Simulation summary

[HSE06] LaSi5 (C2/m): calculated band gap = 0.00 eV; vs experiment: band gap = 0 eV (a metal, no gap)
[HSE06] tetragonal AgAlSnSe4 (I-4): calculated band gap = 2.09 eV; vs experiment: AgAlSnSe4 (tetragonal): band gap = 1.85 eV
[r²SCAN] rhombohedral Mn4Co11Ge5 (R-3m): calculated band gap = 0.00 eV
[r²SCAN] Zn4MnS5 (P3m1): calculated band gap = 2.21 eV
[r²SCAN] trigonal LiCaLaH6 (P3): calculated band gap = 3.11 eV
[r2SCAN+rVV10] YSb3Se6 (P21/m): calculated band gap = 0.98 eV
[r²SCAN] rhombohedral Na8Si7O18 (R-3m): calculated band gap = 5.40 eV
[GGA-PBEsol] hexagonal GdHg3 (P63/mmc): calculated band gap = 0.00 eV